Computed values

PbSi3Ge4 (R3m) ((0001) plane strained biaxially by -0.75%) was studied in PET-MAD-S 1.6 (machine-learned potential), where its mean atomic volume equals 23.5 Å^3/atom.

Within r2SCAN+rVV10, SnPbSeTe (Pmc21) is found to have a mean atomic volume of 30.4 Å^3/atom.

Within SevenNet-l3i5 (machine-learned potential), ordered HgS0.2Se0.2Te0.6 (R3m) (-1% strain applied along the [0001] axis) is found to have a mean atomic volume of 33.6 Å^3/atom.

Within r2SCAN meta-GGA, AlLaTe2 (P1) is found to have a mean atomic volume of 29.8 Å^3/atom.

InMoO4 (I4_1md) was studied in HSE12, where its mean atomic volume equals 12.0 Å^3/atom.

Cs2SrMgBr6 (Fm-3m) was studied in CAM-B3LYP, where its mean atomic volume equals 36.9 Å^3/atom.

Cd5S2Se2Te (Imm2) was studied in DFT-LDA, where its mean atomic volume equals 27.3 Å^3/atom.

Within r2SCAN meta-GGA, CaMgS2O8 (R-3) is found to have a mean atomic volume of 11.1 Å^3/atom.

Within r2SCAN+D3(BJ), In4Al2P3Sb3 (P3m1) (-0.8% uniaxial strain along [11-20]) is found to have a mean atomic volume of 27.9 Å^3/atom.

Within r2SCAN meta-GGA, CsCl-type BaTe (under an applied pressure of 1.5 GPa) is found to have a mean atomic volume of 36.7 Å^3/atom. In the lab, BaTe (Fm-3m) at ambient pressure shows a volume of 42.62 Å³/atom (diffraction).

CdPb3S3Se (R3m) was studied in DFT (PBEsol), where its mean atomic volume equals 24.7 Å^3/atom.

Within DFT (PBEsol), Sn2PbHgTe4 (P2/m) is found to have a mean atomic volume of 30.6 Å^3/atom.

ordered BeCd0.5Zn0.5Se2 (P3m1) was studied in r2SCAN meta-GGA, where its mean atomic volume equals 21.3 Å^3/atom.

InLuC3N6 (R3c) was studied in r2SCAN-L, where its mean atomic volume equals 14.8 Å^3/atom.

CuTiB (Cmcm) ((001) plane strained biaxially by -0.75%) was studied in r2SCAN+D3(BJ), where its mean atomic volume equals 10.5 Å^3/atom.

Within PET-MAD-S 1.6 (machine-learned potential), InLiPdBa (R3m) is found to have a mean atomic volume of 27.3 Å^3/atom.

Within r2SCAN meta-GGA, CuSrLiF6 (P312) (+1.5% strain applied along the [1-100] axis) is found to have a mean atomic volume of 13.2 Å^3/atom.

Ga2SrB2O7 (R32) was studied in DFT (PBEsol), where its mean atomic volume equals 14.6 Å^3/atom. In the lab, Ga2SrB2O7 (Cmcm) shows a volume of 11.67 Å³/atom (diffraction).

AgNaN2O6 (R-3) was studied in HSE06 hybrid DFT, where its mean atomic volume equals 13.2 Å^3/atom.

GaAuSTe (I2_12_12_1) was studied in PET-OMAD-S (machine-learned potential), where its mean atomic volume equals 24.9 Å^3/atom.

Within DFT (PBEsol), ZrSrO3 (Imma) is found to have a mean atomic volume of 13.7 Å^3/atom. In experiments on ZrSrO3 (Pnma), the volume is 13.79 Å³/atom (diffraction).

Ga2B2AsBi3 (C2) was studied in r2SCAN meta-GGA, where its mean atomic volume equals 23.6 Å^3/atom.

Within vdW-DF3-opt1, Mg2C (Fm-3m) (+3% biaxial strain in the (001) plane) is found to have a mean atomic volume of 14.1 Å^3/atom.

Within DFT (PBEsol), Zn3Cd3S2Te4 (Cm) is found to have a mean atomic volume of 27.7 Å^3/atom.

rhombohedral TiBaO3 (R3m) (+1% strain applied along the [11-20] axis) was studied in rigid-ion Morse (force field) (remark: doubtful), where its mean atomic volume equals 12.9 Å^3/atom. Experiment gives unstrained TiBaO3 (R3m) a volume of 12.83 Å³/atom (diffraction).

AuSr2Sb (P4/mmm) was studied in r2SCAN meta-GGA, where its mean atomic volume equals 30.7 Å^3/atom.

Within r2SCAN meta-GGA, Ag5YAs (P4/mmm) is found to have a mean atomic volume of 20.5 Å^3/atom.

AlCd2AgTe4 (I-42m) ((001) plane strained biaxially by +3%) was studied in HSE06 hybrid DFT, where its mean atomic volume equals 33.7 Å^3/atom.

Sr4SnGeO8 (C2/m) was studied in SevenNet-0 (machine-learned potential), where its mean atomic volume equals 14.4 Å^3/atom.

2H-WSe2 was studied in PET-OMAD-S+D3(BJ) (machine-learned potential), where its mean atomic volume equals 18.8 Å^3/atom. Experimentally, WSe2 (P63/mmc) has a volume of 20.26 Å³/atom (diffraction).

Within PBEsol+SOC, GaCuPtMg (F-43m) is found to have a mean atomic volume of 14.3 Å^3/atom.

ordered RbNaS0.5Te0.5 (P4mm) was studied in r2SCAN meta-GGA, where its mean atomic volume equals 32.5 Å^3/atom.